Calculated properties

PtPd3Si4 (space group Pm), +2.4% biaxial strain in the (010) plane by AM05 → N(E) within ~0.2 eV of E<sub>F</sub> 0.280 states/eV per atom
TaNbV (space group Imma), -1.5% biaxial strain in the (001) plane by PBE → lattice parameter a 5.119 angstrom, b-axis length 5.226 angstrom, lattice parameter c 7.480 angstrom, volumetric mass density 10.78 g/cm^3, ⟨d<sub>NN</sub>⟩ 2.731 angstrom, minimum first-shell distance around V 2.559 angstrom
NaMgNdHg (space group F-43m, #216), +2% [001] uniaxial strain by SevenNet-l3i5 (machine-learned potential) (remark: not the ground state) → cell volume per atom 27.1 Å³/atom
ordered Mg<sub>0.25</sub>Cd<sub>0.5</sub>Zn<sub>0.25</sub>O (space group P3m1, #156) by PBEsol → formation energy -1.49 eV per atom
Al<sub>6</sub>NP<sub>3</sub>Sb<sub>2</sub> (space group P3m1, #156), under an applied pressure of 3 GPa by r2SCAN → relative volume change -3.612 %
Bi<sub>2</sub>RuFeO<sub>6</sub> (space group R3, #146), biaxially strained by -0.8% in the (0001) plane by PBE → N(E) within ~0.2 eV of E<sub>F</sub> 0.722 states/eV per atom, spin polarization near E<sub>F</sub> 30.35 %, max. atomic spin moment m<sub>s</sub> 3.679 μB, E(ε) − E(0) 1.151 meV per atom, direction-averaged in-plane stress σ<sub>ip</sub> (positive for tension) -1.748 GPa
Pb<sub>2</sub>ZrNbO<sub>6</sub> (space group Fm-3m, #225) by PBEsol → N(E) within ~0.2 eV of E<sub>F</sub> 0.387 states/eV per atom
ordered PbZr<sub>0.5</sub>Ti<sub>0.5</sub>O<sub>3</sub> (space group Amm2, #38) by r2SCAN → calculated E<sub>gap</sub> 2.63 eV
germanium monosulfide (GeS), atomically thin sheet, lattice fixed to that of GeSe by PBE → conduction band minimum below the vacuum level 3.53 eV
CdAlInTe<sub>4</sub> (space group I-4, #82) by LDA → CBM effective mass 0.12 m_e
ordered EuS<sub>0.5</sub>Te<sub>0.5</sub> (space group P4/mmm, #123), +1% [001] uniaxial strain by PBE → cell volume per atom 30.4 Å³/atom
epsilon-TiH2 (space group I4/mmm) by r2SCAN → cell volume per atom 7.1 Å³/atom; vs measured: volume 7.25 Å³/atom (diffraction)